DFT results

Crystal  Space group  Case  Theory  Remark  Result  measured
As2BaMnO2SrZn2  I4mm, no. 107  -  BEEF-vdW  -  highest spin magnetic moment among all atomic sites 4.242 Bohr magnetons  -
BaSrLuFeO6  F-43m  -  WC  -  highest spin magnetic moment among all atomic sites 2.251 Bohr magnetons  -
Fe  Fm$\bar{3}$m  +0.5% [111] uniaxial strain  PBEsol  doubtful  highest spin magnetic moment among all atomic sites 0.422 Bohr magnetons  unstrained Fe (γ (fcc), Fm-3m): ordered moment = 0.7 μB (for Fe, approximate, metastable γ-Fe at low temperature)
ZrCrSb  Pnma  -  r2SCAN  -  highest spin magnetic moment among all atomic sites 3.441 Bohr magnetons  -
Cr$_{2}$AgSe$_{4}$  Fd$\bar{3}$m  parallel magnetic moments  AM05  -  highest spin magnetic moment among all atomic sites 2.869 Bohr magnetons  -
CuSnO$_{2}$  C2/m  -4.5% biaxial strain parallel to (010)  r²SCAN+D3(BJ)  -  highest spin magnetic moment among all atomic sites 0.612 Bohr magnetons; ΔE vs. the undeformed cell 26.12 meV atom⁻¹; avg. in-plane stress (+ = tension) -6.099 GPa  -
PbMn$_{2}$F$_{6}$  P$\bar{3}$1m  -  DD-r²SCANH  -  highest spin magnetic moment among all atomic sites 4.673 Bohr magnetons  -
CsNiF$_{3}$  Pm$\bar{3}$m  -  LAK  -  highest spin magnetic moment among all atomic sites 1.751 Bohr magnetons  CsNiF3 (P63/mmc): ordered moment = 2.26 μB (for Ni, neutron diffraction)
UNiGa$_{5}$  P4/mmm  -  PBEsol  not the ground state; doubtful  highest spin magnetic moment among all atomic sites 0.751 Bohr magnetons  -
LaMn7O12  Im-3  at 4 GPa  HSE06  -  highest spin magnetic moment among all atomic sites 3.935 Bohr magnetons  LaMn7O12 (C2/m): ordered moment = 3.86 μB (for Mn, the largest, on the A-site manganese, at 1.5 K, by neutron diffraction, on a powder)
VAg2BeSe4  I-4  -  HSE06  -  highest spin magnetic moment among all atomic sites 1.254 Bohr magnetons  -
SrCuCd2F8  Cmmm  -  r2SCAN  -  highest spin magnetic moment among all atomic sites 0.794 Bohr magnetons  -
Sm$_{2}$CN$_{2}$O$_{2}$  P$\bar{3}$m1  -  HSE06  -  highest spin magnetic moment among all atomic sites 4.888 Bohr magnetons  -
VSe2  P-3m1  spins alternating (10-11) planes  HSE06+D3(BJ)  -  highest spin magnetic moment among all atomic sites 0.002 Bohr magnetons  -
CrGaF6  R-3  -  MN15  -  highest spin magnetic moment among all atomic sites 2.903 Bohr magnetons  -
Mg5MnS6  C2/m  -  optB88-vdW+SOC  -  highest spin magnetic moment among all atomic sites 4.282 Bohr magnetons; maximum on-site orbital magnetic moment (absolute value) 0.005 Bohr magnetons  -